Simulation summary

At the r2SCAN+rVV10 level, orthorhombic CrO3 (#38) shows a mean atomic volume of 14 Å^3/atom. Measurements on CrO3 (Ama2) find a volume of 14.71 Å³/atom (diffraction). According to r²SCAN, LaPdO3 (R-3c) has a ρλ product along the least favorable axis of 20.2 ×10⁻¹⁶ Ω m² and a spin polarization of the current of 25 %.